Simulation summary

| crystal | symmetry | system | theory | remark | result | lab value |
|---|---|---|---|---|---|---|
| CsNaPdO2 | C2/m, No. 12 | - | mBEEF | doubtful | reciprocal of the direction-averaged inverse hole effective mass 2.936 m₀ | - |
| Y2OSeF2 | R-3m | - | SevenNet-l3i5 (machine-learned potential) | - | lowest optical-branch frequency at the BZ center (negative for an imaginary mode) 61.07 cm^-1 | - |
| ordered InP0.25As0.75 | Amm2, No. 38 | - | r2SCAN | without LO-TO splitting | maximum zone-center phonon frequency (no LO-TO splitting) 299 cm^-1 | - |
| HfTiNS | R3m, No. 160 | - | HISS | - | V/N 13.0 Å³/atom | - |
| SnZnS2 | P63mc, No. 186 | - | optB88-vdW | - | lowest optical-branch frequency at the BZ center (negative for an imaginary mode) 30.43 cm^-1 | - |
| RbK4CuO2S | P4/mmm, No. 123 | - | PBEsol | - | bulk modulus K 27 GPa | - |
| ThSi2-type yttrium disilicide | I41/amd, No. 141 | -3% uniaxial strain along [100] | r2SCAN | - | V/N 19.1 Å³/atom | unstrained YSi2 (P6/mmm): volume 17.53 Å³/atom (diffraction) |
| Hf2Zr2O | P-3m1, No. 164 | - | rMS-RPBEl | - | N(E) within ~0.2 eV of EF 0.773 states/eV per atom | - |